RuCoSi2 in P21, (100) surface, 9.1 Å film by GGA-PBEsol -> work function Φ 4.5 eV
SbVSe$_{4}$ (110) surface in Imma, film thickness 10.3 Å by GGA-PBEsol -> work function Φ 5.2 eV
In2SbBi in P4mm, sheet, 4 layers by rVV10 (remark: doubtful) -> work function Φ 4.4 eV
2H-TaS2 in P63/mmc, sheet, 2 layers by PBE+D3(BJ) -> work function Φ 5.9 eV; vs experimental value: TaS2 (P63/mmc): work function = 5.6 eV